Computed values

pyrite-type GeN2, rhodium substitutional on germanium (Rh_{Ge}) / r2SCAN, against HSE06's band edges / defect's acceptor level, above the valence-band top 0.66 eV / defect's deepest level, from the nearer band edge 0.66 eV
RbSn3As3 (space group Pnma, orthorhombic) / r2SCAN+rVV10 / shear modulus 17 GPa / Young's modulus 42 GPa
ThWSn2(010) surface (space group Pnma, orthorhombic) / r2SCAN+rVV10 / surface energy 0.99 J/m2
FeAg24Sn7 (space group Imm2, orthorhombic) / DFT-LDA / bulk modulus 118 GPa
VS3 (space group P21/m, monoclinic) / r2SCAN+rVV10 / shear modulus 25 GPa / Young's modulus 64 GPa
Hf5Sn2C3 (space group R-3m), (01-15) surface / r²SCAN / surface energy 1.95 J/m2
Cu2HgSnSeS3 (space group Cm, monoclinic) / HSE / calculated least direct gap 0.62 eV / calculated band gap with spin-orbit coupling 0.61 eV
In3Se2S2 (space group C2/m), (40-1) surface / r²SCAN / work function 4.34 eV
Mg3CdZn12Te16 (space group I-4m2, tetragonal) / HSEsol / energy of formation -0.65 eV/atom
Y7CuIn8Te16 (space group Cm) / HSEsol / calculated band gap 0.00 eV
In3Te (space group Imma, orthorhombic) / r2SCAN+rVV10 / energy of formation -0.17 eV/atom
La27Pt17Ge (space group P1, triclinic) / r²SCAN / shear modulus 12 GPa / Young's modulus 34 GPa
PbTi(BO3)2 (space group R-3, rhombohedral) / HSE / calculated least direct gap 4.06 eV
Sc5SiTe5 (space group Cm) / r²SCAN / bulk modulus 55 GPa
Ca2BiF2(103) surface (space group I4/mmm, tetragonal) / r²SCAN / work function 3.26 eV
alpha-La2S3 / r²SCAN / volume 25.4 Å³/atom; vs measured: volume = 25.78 Å³/atom (diffraction)
chalcopyrite ZnSnSb2, neutral zinc-site vacancy (V_{Zn}), in the zinc-rich limit / r²SCAN / defect formation energy 1.37 eV
Sc8Te(100) surface (space group I4/mmm, tetragonal) / r2SCAN+rVV10 / surface energy 1.18 J/m2
orthorhombic Pt3Si(021) surface / GGA-PBEsol / work function 5.35 eV
Gd3Bi2O8 (space group Cm, monoclinic) / r²SCAN / net moment 0.00 μB/atom
Nd5Bi3 (space group P63/mcm, hexagonal) / r²SCAN (remark: 4f levels left out) / calculated band gap 0.00 eV
SrSi6N8 (space group Imm2, orthorhombic) / HSE / calculated band gap 4.45 eV; vs measured: band gap = 3.6 eV (powder, diffuse reflectance edge)
PbZnSiO4 (space group Pna21, orthorhombic) / HSE / calculated band gap 4.28 eV
chalcopyrite MgSnAs2 / DFT-LDA / energy of formation -0.28 eV/atom
K4CdV5O15Cl (space group P4, tetragonal) / r²SCAN / energy of formation -2.46 eV/atom
Zn3Sb2O8 (space group C2/c, monoclinic) / HSE / calculated least direct gap 3.41 eV / calculated band gap with spin-orbit coupling 3.41 eV
Sc5Co2(312) surface (space group C2/c, monoclinic), NSP calculation / r²SCAN / surface energy 1.38 J/m2
TiCuAl2 (space group P4/mmm, tetragonal) / r²SCAN / bulk modulus 127 GPa
SrY2Si3O10 (space group P-1), (010) surface, atoms: as cut / r2SCAN+rVV10 / semilocal ionisation energy 6.34 eV / semilocal electron affinity 0.63 eV
MoSi2-type FeAl2 (space group I4/mmm) / r²SCAN / largest atomic moment 0.90 μB / magnetisation 0.00 T / size of the spin polarisation at Fermi level 0.00 % / lead of parallel spins over the best other order -18 meV per magnetic atom
Cu2InBSe4 (space group I-4) / G0W0 from r2SCAN, before the exciton / calculated band gap by G0W0, before the exciton 1.29 eV
CaMn4O8 (space group P-1, triclinic) / r²SCAN / energy of formation -2.25 eV/atom